DFT results

Crystal  Space group  Case  Theory  Remark  Calculated Eg [eV]  experimental value
VO₂  #29  -  HSE06 hybrid DFT  -  2.17  VO2 (phase not stated): band gap 0.6 eV (insulating phase)
Li₂ReO₃  #167  -  HSE06 hybrid DFT  -  2.54  -
K₂ZrAs₂Se₆  #147  -  DD-r2SCANH with spin-orbit coupling  -  2.41  -
Hf₃N₄  #148  nonmagnetic calculation  DFT (PBE)  -  1.34  Hf3N4 (cubic (c-Hf3N4), I-43d): band gap 1.8 eV
CsTlIn2Te4  I422  -  HSE06 hybrid DFT  -  2.06  -
LiLuO₂  #14  -  r2SCAN meta-GGA  -  4.68  -
Cs₂PbVCl₆  #225  -  DFT (PBE)  -  1.08  -
Cs₂HgF₄  #139  -  HSE06 hybrid DFT  -  3.79  -
Rb2MoO4  Fd-3m  -  HSE06 hybrid DFT  -  6.11  -
CaGa₂Te₄  #125  -  r2SCAN+rVV10  -  0.42  -
Rb₃As₂Cl₉  #164  -  r2SCAN+rVV10  -  2.51  -
CuPS3  C2/m  -  HSEsol  -  1.72  CuPS3 (P42/mnm): band gap 2.2 eV (298 K, UV-vis diffuse reflectance)
BeTiN₂  #14  -  r2SCANh  -  2.65  -
demicheleite-(I) (BiSI)  -  -  DD-r2SCANH with spin-orbit coupling  -  1.82  optical gap 1.58 eV (light polarised E perpendicular to c)
NaMn3Ge4O12  Im-3  -  r2SCAN meta-GGA  -  0.00  -
Rh2VSn  I4/mmm  -  DFT (PBE)  -  0.00  -
K₂C₂O₅  #44  -  r2SCAN meta-GGA  -  5.29  -
Li₂MgSiSe₄  #82  -  an optimally tuned hybrid with spin-orbit coupling  -  4.77  -
CsPt₂Se₃  #166  -  DD-r2SCANH with spin-orbit coupling  -  1.65  -
Na2PdAs2  Cmcm  -  HSE06 hybrid DFT  -  0.81  -
CsPbTaO₄  #8  -  HSE06 hybrid DFT  -  3.75  -
Be14C5N3  R-3m  -  r2SCAN meta-GGA  -  0.00  -
MoSbF₈  #12  -  r2SCAN+U  -  1.45  -
NaMnF₄  #14  -  HSE06 hybrid DFT  -  4.16  -
NaNiF₃  #161  -  r2SCAN+U  -  5.17  -
UO₂I₂  #65  -  HSE06+D3  -  2.10  -
NO₃  #67  -  HSE06 hybrid DFT  -  2.89  -
HfClF₃  #107  -  DD-r2SCANH with spin-orbit coupling  -  7.42  -
Cu₅BSe₄  #121  -  HSE06 hybrid DFT  -  0.91  -
K₂BeGe₃  #44  -  r2SCAN+rVV10  -  0.20  -
DyI₃  #193  -  HSE06 hybrid DFT  4f levels left out  2.59  -
RbMn₂AsS  #63  -  HSE06 hybrid DFT  -  2.17  -